Computed values

When BaZn₂Ga₂ (space group #139) is calculated with DFT-r2SCAN, the crystallographic density D_x is 6.18 g cm⁻³, the ΔE vs. competing phases is 20 meV per atom, the cohesive energy per atom is 2.52 eV per atom and the density of states at the Fermi level is 0.38 per eV per atom. As measured, HgI (I4/mmm) has a volume of 34.92 Å³/atom (150 K, diffraction). We ran r2SCAN+D4 on HgI (space group #139) and found that its average volume per atom is 36.2 Å3/atom. We ran DFT-r2SCAN on Sr₂AgAuP₂ (space group #51) and found that its magnetic moment is 0.00 μB per atom. When La₁₃Sm₃Mg₄Cu₄ (space group #160) is calculated with DFT-PBEsol, the crystallographic density D_x is 6.15 g cm⁻³ and the density of states at the Fermi level is 1.17 per eV per atom. When eringaite (Ca₃Sc₂Si₃O₁₂) is calculated with an optimally tuned hybrid (PBE-based), the computed difference between the minimum direct gap and the fundamental gap with the optimally tuned hybrid functional is 0.00 eV, the optimally tuned short-range exact-exchange fraction is 32.9 % and the ⟨r²⟩ − ⟨r⟩² of the Wannier function used for tuning is 1.00 Å². When TlCrCl₃ (space group #20) is calculated with r2SCAN+U, the magnetic moment is 0.00 μB per atom. We ran DFT-r2SCAN on Ti₂Ta₄Ni₃ (space group #140) and found that its B_0 is 201 GPa. When Mn₂CoAs (space group #141) is calculated with DFT-r2SCAN, the average volume per atom is 14.2 Å3/atom. We ran DFT-r2SCAN on NbSn₁₃ (space group #38) and found that its average volume per atom is 27.4 Å3/atom. We ran r2SCAN+rVV10 on GdPt₂Cu₃ (space group #160) (remark: the magnetic order is undecided) and found that its magnetic moment is 1.18 μB per atom. Experiment gives CoF3 (rhombohedral VF3 type, R-3c) an ordered moment of 4.4 μB (for Co, neutron diffraction). When CoF₃ (space group #12) is calculated with r2SCAN+U, the largest atomic magnetic moment is 3.10 μ_B and the magnetic energy difference ΔE = E_other − E_FM (lowest-energy other order) is -158.4 meV per magnetic atom. When LiFe₆Ge₆ (space group #191) (transition: Néel) is calculated with PBE force theorem, Monte Carlo, the force-theorem Neel temperature is 672 K. We ran DFT-r2SCAN on Cs₂PaF₇ (space group #186) and found that its magnetic moment is 0.00 μB per atom. When BaMg₅Sb₄ (space group #119) is calculated with DFT-HSE06, the computed minimum direct band gap is 1.22 eV. When SrCdGa (space group P-6m2) is calculated with DFT-r2SCAN, the average volume per atom is 26.9 Å3/atom. We ran DFT-HSE06 on CsAlTe₂ (space group #140) and found that its computed band gap is 2.74 eV. Experiment gives RbLaS2 (R-3m) a band gap of 3.84 eV (doped, band edge in photoluminescence excitation). We ran DFT-HSE06 on RbLaS₂ (space group #166) and found that its computed band gap is 3.47 eV. We ran DFT-r2SCAN on RbAgZn₂Se₃ (space group #131) and found that its magnetic moment is 0.00 μB per atom. We ran r2SCAN+rVV10 on NaCaBi (space group #216) and found that its formation energy from the elements is -0.81 eV per atom. We ran rev-vdW-DF2 on SrIF (space group #166) and found that its average volume per atom is 29.2 Å3/atom. We ran rev-vdW-DF2 on Ta₂Se (space group #129) and found that its crystallographic density D_x is 12.90 g cm⁻³ and its density of states at the Fermi level is 0.685 per eV per atom. We ran DFT-HSE06 on LaLu₃TeSe₅ (space group #1) and found that its computed minimum direct band gap is 2.18 eV. When LuFe₂P₂ (space group #139) is calculated with DFT-PBE, the average volume per atom is 13.4 Å3/atom. When Mn₂Se₂O₇ (space group #5) is calculated with DFT-HSE06, the formation energy from the elements is -1.21 eV per atom. When Fe2CoAl (space group F-43m) is calculated with DFT-r2SCAN, the largest atomic magnetic moment is 2.77 μ_B, the magnetization is 1.54 T, the magnitude of the spin polarisation P at the Fermi energy is 56 % and the magnetic energy difference ΔE = E_other − E_FM (lowest-energy other order) is 102 meV per magnetic atom. When MgHgSiS₄ (space group #82) is calculated with DFT-HSE06, the computed minimum direct band gap is 3.11 eV. When W₂NiIr₄Ga (space group #139) is calculated with DFT-r2SCAN, the formation energy from the elements is -0.30 eV per atom. When Rb₅Co₂F₁₂ (space group #83) is calculated with r2SCAN+U, the average volume per atom is 18.0 Å3/atom. We ran DFT-r2SCAN on KOsO3 (space group R-3) and found that its largest atomic magnetic moment is 1.43 μ_B and its magnetization is 0.47 T. We ran r2SCAN+rVV10 on Tl₂AgAsS₄ (space group #15) and found that its formation energy from the elements is -0.26 eV per atom. We ran DFT-r2SCAN on Li₃NiFeO₅ (space group #5) (remark: the magnetic order is undecided) and found that its largest atomic magnetic moment is 3.76 μ_B, its magnetization is 0.00 T and its magnetic energy difference ΔE = E_other − E_FM (lowest-energy other order) is -10 meV per magnetic atom. Experiment gives Tl2GeTe5 (tetragonal, P4/mbm) a density of 7.34 g/cm³ (X-ray density). When Tl2GeTe5 (space group I4/mcm) (no spin) is calculated with r2SCAN+rVV10, the crystallographic density D_x is 7.16 g cm⁻³, the cohesive energy per atom is 2.84 eV per atom and the density of states at the Fermi level is 0.058 per eV per atom.